Calculated properties

formula	space group	system	method	remark	result	experimental value
PH4Cl5	No. 8	-	r2SCAN+D4	-	density 1.57 g/cm³; energy above competing phases 59 meV/atom	-
NaAgHgO2	No. 9	-	r2SCAN+rVV10	-	volume 15.6 Å³ per atom	-
MgAl2H8	No. 164	-	r2SCAN+rVV10	-	magnetic moment 0.00 μB per atom	-
CsRbO	No. 216	-	r2SCAN	-	density 4.60 g/cm³; cohesive energy 2.47 eV/atom	-
TlCu2GaTe4	I-4	-	r2SCAN	-	magnetic moment 0.00 μB per atom	-
Al2PbAs2Se	No. 160	-	r2SCAN	-	magnetic moment 0.00 μB per atom	-
HfMoO5	No. 14	-	r2SCAN	-	formation energy -2.77 eV per atom	-
Na3Mn8As3Te5	Pmm2	-	r2SCAN+rVV10	-	volume 25.3 Å³ per atom	-
Li2TiS3	No. 12	-	PBE	-	density 2.65 g/cm³; energy above competing phases -23 meV/atom; cohesive energy 4.31 eV/atom	-
BaSnF6	No. 148	-	r2SCAN	-	formation energy -3.37 eV per atom	-
Ga4NbO8	C2/m	-	r2SCAN	-	density 5.56 g/cm³; energy above competing phases 28 meV/atom; cohesive energy 5.34 eV/atom	-
KMn(SeO3)2	No. 2	-	r2SCAN+U	-	formation energy -1.43 eV per atom	-
SrNi3Pd2Si3	Cmcm	no spin	r2SCAN	-	formation energy -0.60 eV per atom	-
W2Cr7Os3C8	No. 187	-	r2SCAN	-	bulk modulus 369 GPa	-
CaMn4O8	No. 12	-	r2SCAN+U	the magnetic order is undecided	lead of parallel spins over the best other order 0.0 meV per magnetic atom	-
BaSc2ZrSe6	R-3	-	DD-RSH-CAM with spin-orbit coupling	-	computed excess of the least direct gap over the band gap by DD-RSH-CAM 0.73 eV	-
LiYS2	No. 8	-	r2SCAN	-	volume 20.7 Å³ per atom	-
scheelite-type KRuO4	-	-	r2SCAN+rVV10	-	largest atomic moment 0.36 μB; magnetisation 0.00 T	ordered moment = 0.57 μB (for Ru, estimated from a single weak magnetic reflection, at 3.5 K, by neutron diffraction, on a powder)
LaZnPO	P4/nmm	-	an optimally tuned hybrid with spin-orbit coupling	-	computed band gap 1.46 eV	band gap = 1.5 eV (approximate)
1T-ZrS2	-	start: r²SCAN	G0W0 from r2SCAN	-	least direct gap by G0W0 from r2SCAN 2.81 eV; excess of the least direct gap over the band gap by G0W0 from r2SCAN 0.66 eV	-
LaYAl2O6	No. 26	-	PBE	-	volume 10.9 Å³ per atom	-
Cs2ZrCl6	Fm-3m	-	r2SCAN	-	volume 32.2 Å³ per atom	volume = 31.50 Å³/atom (diffraction)
CeZrAs4	No. 31	-	r2SCAN	-	magnetic moment 0.00 μB per atom	-
La2IrSi	No. 31	-	PBE	-	volume 25.3 Å³ per atom	-
BeCN2	No. 7	-	r2SCAN+rVV10	-	formation energy -0.63 eV per atom	-
MgFe3C	No. 166	-	r2SCAN	-	density 5.70 g/cm³; energy above competing phases 127 meV/atom; cohesive energy 4.54 eV/atom; states at Fermi level 0.32 per eV per atom	-
ordered CoI1.5Cl0.5	No. 102	-	r2SCAN+rVV10	-	formation energy -0.43 eV per atom	-
Ag2MgHfO4	No. 15	-	PBE	-	magnetic moment 0.00 μB per atom	-
BaGd2CuO5	No. 127	-	PBE	-	formation energy -2.62 eV per atom	-
NbOCl2	No. 12	-	PBE	-	computed band gap 0.67 eV	-
FrBa2NpO6	No. 4	no spin	r2SCAN	-	formation energy -2.85 eV per atom	-
MgBe2O3	No. 156	-	r2SCAN	-	density 2.95 g/cm³; cohesive energy 5.71 eV/atom	-